Benchmark for KFe3(HAsO4)2(AsO4)2 (C2/c)

Volume: calculated: r²SCAN+U 13.11 Å³/atom | experiment: 12.94 Å³/atom (diffraction)